Formula, Space group, System, experiment, Method, Remark, Calculated bandgap [eV]
rocksalt rubidium chloride, Fm-3m, -, band gap = 8.2 eV (NaCl type), HSE06@PBE, -, 6.33
TeBr2, P42/mnm, -, -, LDA, -, 0.54
Ge3SiO8, C2/m, -, -, GW (G0W0 from PBE), -, 4.59
In2S2Sb2SeTe3, -, "atomically thin sheet, cell parameters taken from Bi2Sb2SeS2Te3", -, LDA, -, 0.00
cubic CuGaNi4Se8, F-43m, -, -, r2SCAN, -, 0.00
orthorhombic Ge2Si8Ta2W3, Fmm2, +2% equibiaxial strain in (001), -, r2SCAN+SOC, -, 0.00
Mg3ZnO4, Cmmm, -, -, r2SCAN, -, 4.20
orthorhombic HfO6Sr2Zr, Amm2, -, -, PBEsol, -, 3.54
TiBi, Fm-3m, -, -, PBEsol, -, 0.00
tetragonal TiO2 (titanium dioxide), P42/mnm, cell parameters taken from SnO2, unstrained TiO2 (phase not stated): band gap = 3.2 eV (bulk), PBEsol, -, 1.54
GeSi3C6, Cm, +1% biaxial strain in the (001) plane, -, GFN1-xTB (tight binding), doubtful: it relaxed to a cell whose proportions differ from the given one's by over 8%, 0.00
hexagonal tungsten disilicide, P6222, -3.6% equibiaxial strain in (0001), "WSi2 (hexagonal, P6222): band gap = 0.4 eV (film, from temperature dependence of resistivity, resistivity versus temperature)", PBE, -, 0.30
orthorhombic NbO5Ta, Pmn21, "ε_biax = +1.5% in the (010) plane, all other strains zero", -, HSE06@PBE, -, 3.88
CdTe (cadmium telluride), -, -, band gap = 1.47 eV (direct), WC, -, 0.64
orthorhombic Cd2MgS4Zn, P2221, -, -, SCAN, -, 2.32
Ge2Si, P3m1, -0.75% uniaxial strain along [11-20], -, HSE06@PBE, -, 0.91
rhombohedral Li7O6Ta, R3, -, -, WC, -, 4.43
rhombohedral B2O7Sc2Sr, R32, cell parameters taken from BaSc2B2O7, -, HSE06, -, 5.84
orthorhombic MoNb, Imma, -, -, r2SCAN, -, 0.00
monoclinic MoNb3S5Se3, Pm, -, -, PBE+D3(BJ), -, 0.00
orthorhombic Ge3Mo2Si5W2, Amm2, -, -, PBE, -, 0.00
In2GaP2As, P3m1, -, -, BLYP, -, 0.00
tetragonal AsCsMn, P4/nmm, -, -, PBEsol, -, 0.00
luzonite-type Ga3InN4, -, -, "In0.25Ga0.75N (alloy, wurtzite, P63mc): band gap = 2.71 eV (film, spectroscopic ellipsometry)", HSE06@PBE, -, 2.13